[PBEsol] rhombohedral ordered In₀.₅Al₀.₅N (space group R3m), -3% biaxial strain in the (0001) plane: C13 = 105.8 GPa, C33 = 401.8 GPa, C44 = 54.62 GPa, strain energy Es = 25.79 meV/atom, ⟨σ∥⟩ (tension positive) = -11.07 GPa, polycrystalline Poisson's ratio ν (Hill average) = 0.326
[r2SCAN] tetragonal HfZrCN (space group P4/mmm): C13 = 112.5 GPa, C33 = 552.6 GPa, C44 = 183.1 GPa, polycrystalline Poisson's ratio ν (Hill average) = 0.197, longitudinal wave speed cL in a polycrystal = 7.195 km/s, transverse acoustic velocity vT in polycrystalline form = 4.418 km/s
[PBEsol] Al2PSb (space group P-4m2), -0.75% uniaxial strain along [001]: C13 = 51.72 GPa, C33 = 98.54 GPa, C44 = 45.40 GPa, strain energy Es = 0.284 meV/atom, stress along the uniaxial loading direction (positive for tension) = -0.488 GPa, polycrystalline Poisson's ratio ν (Hill average) = 0.275
[PBEsol] rhombohedral GeTe: C13 = 25.78 GPa, C33 = 56.41 GPa, C44 = 41.06 GPa, polycrystalline Poisson's ratio ν (Hill average) = 0.199, longitudinal wave speed cL in a polycrystal = 3.730 km/s, transverse acoustic velocity vT in polycrystalline form = 2.288 km/s [measured: Poisson's ratio = 0.25 (rhombohedral, ceramic, 300 K, derived from ultrasonic sound velocities), longitudinal speed of sound = 3.3 km/s (polycrystal, resonant ultrasound spectroscopy), transverse speed of sound = 1.959 km/s (rhombohedral, ceramic, 300 K, ultrasonic flaw detector)]
[PBEsol] wurtzite CdS (space group P6₃mc), at 4.5 GPa: C13 = 68.21 GPa, C33 = 110.4 GPa, C44 = 11.59 GPa, polycrystalline Poisson's ratio ν (Hill average) = 0.423, longitudinal wave speed cL in a polycrystal = 4.381 km/s, transverse acoustic velocity vT in polycrystalline form = 1.596 km/s [measured: CdS (P63mc) at ambient pressure: C33 = 93.97 GPa (quoted from Bolef et al.), C44 = 14.9 GPa, Poisson's ratio = 0.364 (isotropic average of measured elastic constants), longitudinal speed of sound = 4.5 km/s (300 K); CdS (hexagonal, P63mc) at ambient pressure: C13 = 47.9 GPa (single crystal, 293 K, ultrasonic); CdS (hexagonal, point group 6mm, P63mc) at ambient pressure: transverse speed of sound = 1800 m/s (single crystal, shear mode)]
[r2SCAN] tetragonal HfZrCSi (space group P4/mmm): C13 = 63.40 GPa, C33 = 332.3 GPa, C44 = 75.79 GPa, polycrystalline Poisson's ratio ν (Hill average) = 0.240, longitudinal wave speed cL in a polycrystal = 6.000 km/s, transverse acoustic velocity vT in polycrystalline form = 3.510 km/s
[PBEsol] tetragonal HfTaC₂ (space group P4/mmm): C13 = 111.8 GPa, C33 = 686.5 GPa, C44 = 193.2 GPa, isotropically averaged Drude plasma energy = 6.555 eV, intraband plasma frequency ωp (E ∥ ab) = 6.402 eV, bare c-axis plasma frequency ωp,c = 6.851 eV
[PBEsol] tetragonal TaW₂ (space group I4/mmm): C13 = 192.2 GPa, C33 = 456.5 GPa, C44 = 122.9 GPa, polycrystalline Poisson's ratio ν (Hill average) = 0.303, longitudinal wave speed cL in a polycrystal = 4.949 km/s, transverse acoustic velocity vT in polycrystalline form = 2.631 km/s
[r2SCAN] trigonal KTiS₂ (space group P-3m1): C13 = 32.62 GPa, C33 = 138.7 GPa, C44 = 35.21 GPa, isotropically averaged Drude plasma energy = 2.929 eV, intraband plasma frequency ωp (E ∥ ab) = 3.567 eV, bare c-axis plasma frequency ωp,c = 0.536 eV
[PBEsol] rutile SnO2 (space group P42/mnm): C13 = 144.1 GPa, C33 = 406.0 GPa, C44 = 89.66 GPa, polycrystalline Poisson's ratio ν (Hill average) = 0.301 [measured: C13 = 155.5 GPa (single crystal), C33 = 449.6 GPa (cassiterite (rutile structure), 298 K), C44 = 103.1 GPa (single crystal, 300 K), Poisson's ratio = 0.29 (single crystal, Voigt-Reuss-Hill average of ultrasonic elastic constants)]
[PBEsol] Al2PAs (space group R3m): C13 = 42.18 GPa, C33 = 153.3 GPa, C44 = 37.41 GPa, polycrystalline Poisson's ratio ν (Hill average) = 0.273, calculated Vickers hardness (empirical relation) = 6.415 GPa, longitudinal wave speed cL in a polycrystal = 6.659 km/s
[r2SCAN] NiRhAl2 (space group P4/mmm): C13 = 161.0 GPa, C33 = 257.0 GPa, C44 = 127.1 GPa, isotropically averaged Drude plasma energy = 5.416 eV, intraband plasma frequency ωp (E ∥ ab) = 5.569 eV, bare c-axis plasma frequency ωp,c = 5.095 eV
[PBE] trigonal In₂ScN₃ (space group P-3m1): C13 = 85.64 GPa, C33 = 333.8 GPa, C44 = 81.86 GPa, polycrystalline Poisson's ratio ν (Hill average) = 0.257, longitudinal wave speed cL in a polycrystal = 6.602 km/s, transverse acoustic velocity vT in polycrystalline form = 3.773 km/s
[PBEsol] tetragonal MoSiC₂ (space group P-4m2): C13 = 178.5 GPa, C33 = 355.3 GPa, C44 = 63.39 GPa, isotropically averaged Drude plasma energy = 5.431 eV, intraband plasma frequency ωp (E ∥ ab) = 5.673 eV, bare c-axis plasma frequency ωp,c = 4.911 eV
[PBEsol] hexagonal HfTaCu₂ (space group P-6m2): C13 = 105.3 GPa, C33 = 232.1 GPa, C44 = 44.97 GPa, isotropically averaged Drude plasma energy = 4.541 eV, intraband plasma frequency ωp (E ∥ ab) = 4.587 eV, bare c-axis plasma frequency ωp,c = 4.449 eV
[PBEsol] hexagonal close-packed Zr: C13 = 72.10 GPa, C33 = 173.2 GPa, C44 = 22.87 GPa, polycrystalline Poisson's ratio ν (Hill average) = 0.354, longitudinal wave speed cL in a polycrystal = 4.585 km/s, transverse acoustic velocity vT in polycrystalline form = 2.181 km/s [measured: C13 = 64.8 GPa (α, single crystal, 73 K), C33 = 165 GPa (hexagonal, single crystal, 298 K), C44 = 32.14 GPa (hcp, single crystal, 298 K), Poisson's ratio = 0.35 (298 K, grade 702, commercial purity), longitudinal speed of sound = 4650 m/s (hexagonal, 298 K), transverse speed of sound = 2250 m/s (hexagonal, 298 K)]
[PBEsol] tetragonal InAl₂SbAs₂ (space group I-4m2): C13 = 45.62 GPa, C33 = 87.25 GPa, C44 = 40.24 GPa, polycrystalline Poisson's ratio ν (Hill average) = 0.278, calculated Vickers hardness (empirical relation) = 4.701 GPa, longitudinal wave speed cL in a polycrystal = 4.708 km/s
[PBEsol] TiSi3C4 (space group P-4m2), +1% biaxial strain in the (001) plane: C13 = 134.7 GPa, C33 = 321.1 GPa, C44 = 84.77 GPa, strain energy Es = 2.292 meV/atom, ⟨σ∥⟩ (tension positive) = 3.482 GPa, polycrystalline Poisson's ratio ν (Hill average) = 0.285
[PBEsol] rhombohedral RbICl₂ (space group R-3m): C13 = 7.89 GPa, C33 = 15.39 GPa, C44 = 7.03 GPa, polycrystalline Poisson's ratio ν (Hill average) = 0.315, longitudinal wave speed cL in a polycrystal = 2.245 km/s, transverse acoustic velocity vT in polycrystalline form = 1.167 km/s
[r2SCAN] tetragonal Ta₂CuAl (space group P4/mmm): C13 = 130.5 GPa, C33 = 242.5 GPa, C44 = 123.0 GPa, isotropically averaged Drude plasma energy = 4.911 eV, intraband plasma frequency ωp (E ∥ ab) = 5.571 eV, orientation-averaged ρλ product = 10.69 10⁻¹⁶ Ω m²
[r2SCAN] L10 PtZn (space group P4/mmm): C13 = 167.4 GPa, C33 = 235.6 GPa, C44 = 85.47 GPa, isotropically averaged Drude plasma energy = 7.627 eV, intraband plasma frequency ωp (E ∥ ab) = 6.856 eV, bare c-axis plasma frequency ωp,c = 8.972 eV
[PBEsol] hexagonal AuPd₂Sn (space group P-6m2) (remark: doubtful: it relaxed to a cell whose proportions differ from the given one's by over 8%): C13 = 143.4 GPa, C33 = 247.1 GPa, C44 = 62.77 GPa, isotropically averaged Drude plasma energy = 5.150 eV, intraband plasma frequency ωp (E ∥ ab) = 5.003 eV, bare c-axis plasma frequency ωp,c = 5.431 eV
[PBEsol] trigonal TaVC (space group P3m1): C13 = 131.2 GPa, C33 = 475.9 GPa, C44 = 98.41 GPa, isotropically averaged Drude plasma energy = 2.582 eV, intraband plasma frequency ωp (E ∥ ab) = 2.518 eV, bare c-axis plasma frequency ωp,c = 2.706 eV
[PBEsol] tetragonal TaRhCo₂ (space group P4/mmm): C13 = 198.4 GPa, C33 = 413.1 GPa, C44 = 198.4 GPa, isotropically averaged Drude plasma energy = 4.627 eV, intraband plasma frequency ωp (E ∥ ab) = 4.557 eV, bare c-axis plasma frequency ωp,c = 4.764 eV
[PBEsol] In3GaP4 (space group P-4m2): C13 = 54.84 GPa, C33 = 103.3 GPa, C44 = 46.87 GPa, polycrystalline Poisson's ratio ν (Hill average) = 0.283, calculated Vickers hardness (empirical relation) = 5.409 GPa, longitudinal wave speed cL in a polycrystal = 5.039 km/s
[PBEsol] tetragonal Ta₂WCu (space group P4/mmm): C13 = 163.7 GPa, C33 = 310.9 GPa, C44 = 68.63 GPa, isotropically averaged Drude plasma energy = 5.025 eV, intraband plasma frequency ωp (E ∥ ab) = 4.791 eV, bare c-axis plasma frequency ωp,c = 5.464 eV
[r2SCAN] rhombohedral BGaP₂ (space group R3m): C13 = 49.88 GPa, C33 = 292.2 GPa, C44 = 78.46 GPa, polycrystalline Poisson's ratio ν (Hill average) = 0.201, calculated Vickers hardness (empirical relation) = 12.80 GPa, longitudinal wave speed cL in a polycrystal = 7.783 km/s
[r2SCAN] hexagonal VB₂: C13 = 124.9 GPa, C33 = 512.3 GPa, C44 = 235.2 GPa, isotropically averaged Drude plasma energy = 6.153 eV, intraband plasma frequency ωp (E ∥ ab) = 5.792 eV, bare c-axis plasma frequency ωp,c = 6.818 eV
[PBEsol] tetragonal CuCd (space group P4/mmm): C13 = 106.3 GPa, C33 = 110.9 GPa, C44 = 71.05 GPa, polycrystalline Poisson's ratio ν (Hill average) = 0.382, longitudinal wave speed cL in a polycrystal = 3.931 km/s, transverse acoustic velocity vT in polycrystalline form = 1.717 km/s
[PBEsol] tetragonal Ga₂InN₃ (space group I-4m2): C13 = 135.5 GPa, C33 = 235.0 GPa, C44 = 113.3 GPa, polycrystalline Poisson's ratio ν (Hill average) = 0.290, calculated Vickers hardness (empirical relation) = 12.32 GPa, longitudinal wave speed cL in a polycrystal = 6.530 km/s
[PBEsol] trigonal MgCdHgS₃ (space group P3m1): C13 = 42.13 GPa, C33 = 91.58 GPa, C44 = 14.60 GPa, polycrystalline Poisson's ratio ν (Hill average) = 0.370, longitudinal wave speed cL in a polycrystal = 4.078 km/s, transverse acoustic velocity vT in polycrystalline form = 1.850 km/s
[LDA] Ti2CN (space group P4/mmm): C13 = 131.6 GPa, C33 = 642.6 GPa, C44 = 205.1 GPa, polycrystalline Poisson's ratio ν (Hill average) = 0.204, longitudinal wave speed cL in a polycrystal = 10.54 km/s, transverse acoustic velocity vT in polycrystalline form = 6.428 km/s [measured: Ti2CN (alloy, Fm-3m): Poisson's ratio = 0.17 (sound velocity)]